| formula | space group | method | result | observed |
|---|---|---|---|---|
| rock-salt SnSe | Fm-3m | LDA | E_f -0.4 eV/atom | SnSe (SOL-B): formation enthalpy -22.6 kcal/mol (298 K) |
| BiSbO4 | Cmmm | PET-MAD-S 1.6 (machine-learned potential) | volume per atom 14 Å^3/atom | BiSbO4 (C2/c): volume 12.86 Å³/atom (293 K, diffraction) |